Computed values

| Crystal | Symmetry | Case | Theory | Cell volume per atom [Å^3/atom] | lab value |
|---|---|---|---|---|---|
| Zn$_4$As$_2$IBr | #82 | (100) plane strained biaxially by -0.8% | MACE-MPA-0 (machine-learned potential) | 27.3 | - |
| ZrGeO$_4$ | #65 | - | TPSS | 11.4 | ZrGeO4 (I41/a): volume 10.41 Å³/atom (diffraction) |
| CaInSCl | #160 | - | rVV10 | 27.9 | - |
| Sn$_3$Pt$_2$S$_8$Se$_2$ | #156 | - | r2SCAN+rVV10+SOC | 21.9 | - |
| MgSi$_2$ | #166 | - | LDA | 18.5 | - |
| Ag$_2$ZnSiS$_4$ | #82 | - | r2SCAN+SOC | 20.8 | - |
| YZr$_2$Al$_6$ | #191 | - | MS-B86bl | 19.0 | - |
| Mg3Y6Al2In | Immm | - | HSE06 | 25.4 | - |
| Cu$_2$Co$_2$PtNi | #123 | - | EAM (force field) | 11.9 | - |
| Ba$_2$MgS$_2$Br$_2$ | #139 | - | PET-OMat-S+D3(BJ) (machine-learned potential) | 28.9 | - |
| WSe3 | Pm-3m | +1.6% biaxial strain in the (001) plane | GFN1-xTB (tight binding) | 30.2 | - |
| CsVOBr3Cl | P1 | - | rVV10 | 28.7 | - |